## ScIn3O6 in #146, substitutional tin impurity at the scandium site (SnSc), 1/4 substitution
DFT-PBEsol results
lattice constant a: 5.490 Å
lattice constant c: 14.53 Å
mean distance from the doped site to its 6 nearest neighbours: 2.116 Å
change in volume per atom: 1.156 %

## (11-20) ordered ZnS0.6Se0.4 surface in #160, 7.9 Å thick
DFT-PBE results
mean distance to the nearest neighbour: 2.327 Å
distance between the film's outermost nuclei: 6.451 Å
shortest distance between two atoms: 2.272 Å

## 2H-SnS2 in #164, substitutional hafnium impurity at the tin site (HfSn), 1/9 substitution
PBE+D3(BJ) results
substitution energy: -2.8 eV

## CuAl3 in R-3m, (11-20) surface, 4.3 Å film
DFT-PBEsol results
remark: doubtful: it includes the strain energy of another functional's geometry
surface energy: 1.4 J/m2

## Sn3SiO8 in P2
DFT-PBEsol results
mean distance from Sn to its 6 nearest neighbours: 2.069 Å
mean distance from Si to its 6 nearest neighbours: 1.831 Å

## layered hexagonal AlN in P63/mmc, (11-20) surface, 6.6 Å film
HSE06@PBE results
calculated smallest direct gap: 3.224 eV
observed: AlN (F-43m): smallest direct gap = 5.93 eV (film, spectroscopic ellipsometry)

## B2PN in #115, substitutional silicon impurity at the boron site (SiB), 6.25% Si substitution
DFT (r2SCAN) results
remark: doubtful
net spin moment of the cell: 0.185 μB
largest spin moment on one atom: 0.011 μB

## GeSi5 in #10, substitutional nitrogen impurity at the germanium site (NGe), 1/4 substitution
DFT-PBEsol results
lattice constant a: 6.596 Å
lattice constant b: 3.799 Å
lattice constant c: 9.262 Å
mean distance from the doped site to its 4 nearest neighbours: 2.047 Å
change in volume per atom: -5.331 %